Computed values

Q: What does DFT-r2SCAN give for ZrNi2Al5 (I4/mmm, No. 139)?
A: The calculated bandgap is 0.0 eV.

In the lab, SrPbO3 (Pnma) shows a band gap of 1.76 eV (optical).
Q: What does DFT-HSE06 give for SrPbO3 (R3c, No. 161)?
A: The calculated bandgap is 1.3 eV.

Experimentally, KVO3 (Pbcm) has a band gap of 3.1 eV (powder, 295 K, diffuse reflectance).
Task: estimate the DFT-r2SCAN result for KVO3 (Amm2, No. 38).
Answer: calculated bandgap 2.9 eV

Task: estimate the G0W0 with spin-orbit coupling result for BaIn2Te4 (Cccm, No. 66).
Answer: calculated bandgap 1.8 eV

Task: estimate the DFT-HSE06 result for SrSnS2 (Fd-3m, No. 227).
Answer: calculated bandgap 2.3 eV

Q: What does DD-RSH-CAM with spin-orbit coupling give for BaAlSiH (P3m1, No. 156)?
A: The calculated bandgap is 1.1 eV.

Q: What does r²SCAN+rVV10 give for Tl2ThSnTe4 (C2/m, No. 12)?
A: The calculated bandgap is 1.1 eV.

Task: estimate the DFT-r2SCAN result for RbCu4TeS2 (P4/mmm, No. 123).
Answer: calculated bandgap 0.0 eV

Q: What does DFT-r2SCAN give for Mg2ScO2N (I4/mmm)?
A: The calculated bandgap is 1.4 eV.

Q: What does DD-RSH-CAM with spin-orbit coupling give for Rb2NaAlSb2 (Ibam)?
A: The calculated bandgap is 1.9 eV.

Q: What does G0W0 with spin-orbit coupling give for CaZn2AsP (P2/m, No. 10)?
A: The calculated bandgap is 1.5 eV.

Q: What does DFT-HSE06 give for Ca2TiO4 (Pbam, No. 55)?
A: The calculated bandgap is 4.4 eV.